We ran MACE-MPA-0 (machine-learned potential) on ε-Au₃In ((001) in-plane biaxial strain of -0.75%) and found that its lowest optical phonon at the zone centre (negative if imaginary) is 33.63 cm⁻¹.
When indium gallium zinc oxide (R3m, rhombohedral) is calculated with AM05, the calculated smallest direct gap is 1.235 eV. Experiment gives InGaZnO4 (R-3m) a band gap of 3.27 eV (powder, optical gap).
We ran DFT (r2SCAN) on Mg₆IrRh₂Cu₃ (C2/m, monoclinic) (pressure: 6 GPa) and found that its volume is 14.1 Å³/atom.
When LiMgSeI (R3m, rhombohedral) is calculated with DFT (PBEsol) (remark: without LO-TO splitting), the highest zone-center phonon is 384 cm-1.
When V₃Ir₅ (Amm2, orthorhombic) is calculated with PBEsol+DMFT, the largest lasting moment of a d shell in the paramagnet is 0.419 μB, the largest instantaneous moment of a d shell is 1.900 μB and the mass enhancement of the quasiparticles is 1.247.
We ran hybrid DFT (HSE06) on mercury titanate (R-3, rhombohedral) and found that its highest zone-centre vibration of the computed cell is 681.6 cm⁻¹.
When ZrTi₂Ru (P4/mmm, tetragonal) is calculated with PET-OMat-S (machine-learned potential) (remark: without LO-TO splitting), the highest zone-center phonon is 267 cm-1.
We ran hybrid DFT (HSE06) on Rb₂NaTa₃O₉ (P-3m1, trigonal) and found that its calculated smallest direct gap is 3.762 eV.
We ran GFN1-xTB (tight binding) on B₃AlP₃As (Pmm2, orthorhombic) and found that its lowest optical phonon at the zone centre (negative if imaginary) is 49.30 cm⁻¹.
When InAlPSb (Pmm2, orthorhombic) ((001) in-plane biaxial strain of -1%) is calculated with SevenNet-l3i5+D3(BJ) (machine-learned potential), the volume is 26.8 Å³/atom.
When ZnIn2SnN4 (I-42m) is calculated with PBE0, the calculated band gap is 1.53 eV.
We ran DFT (PBEsol) on GaBP₂ (P3m1, trigonal) (remark: doubtful: the gap is so narrow that the bands may be inverted) and found that its electron effective mass is 0.31 m_e.
When WVC2 (R-3m) is calculated with vdW-DF3-opt1, the density of states within about 0.2 eV of the Fermi level is 0.530 states/eV per atom and the mean Fermi velocity is 5.632 10⁵ m/s.
We ran DFT (r2SCAN) on In₃AlPAs₃ (R3m, rhombohedral) and found that its volume is 26.3 Å³/atom.
We ran DFT (r2SCAN) on ordered MgS₀.₅Te₀.₅ (P3m1, trigonal) ((0001) biaxial strain, ε∥ = +2.25%, ε⊥ = 0) and found that its lowest optical phonon at the zone centre (negative if imaginary) is 70.57 cm⁻¹.
We ran r2SCAN+SOC on Ca₆PtAg (Amm2, orthorhombic) (+2.25% uniaxial strain parallel to [010]) and found that its volume is 32.5 Å³/atom.
When La₂Ir₂Ni (Immm, orthorhombic) ((001) in-plane biaxial strain of +3%) is calculated with hybrid DFT (HSE06), the density of states within about 0.2 eV of the Fermi level is 0.388 states/eV per atom, the energy relative to the unstrained cell is 24.80 meV/atom and the mean in-plane stress, positive in tension is 5.981 GPa.
When HfSiS4 (I41/amd) is calculated with r2SCAN0, the calculated band gap is 3.59 eV.
When BaWSe₄ (I4₁/a, tetragonal) is calculated with evGW0@PBEsol, the calculated smallest direct gap is 2.291 eV.
We ran hybrid DFT (HSE06) on Ti₂NbIr (P4₂/mmc, tetragonal) and found that its density of states within about 0.2 eV of the Fermi level is 0.744 states/eV per atom.
We ran r2SCAN+SOC on CdGaAlSeS₂Te (P1, triclinic) (remark: doubtful) and found that its hole mass (harmonic mean over directions) is 0.451 m_e.
When Sc2Se2O6ClF (Pm) is calculated with DFT (PBEsol), the volume is 16.6 Å³/atom.
When TaPdCu₄ (F-43m, cubic) is calculated with BLYP, the volume is 13.8 Å³/atom.
We ran DFT (r2SCAN) on Bi₂S₂Se (Immm, orthorhombic) (remark: without LO-TO splitting) and found that its highest zone-center phonon is 215 cm-1.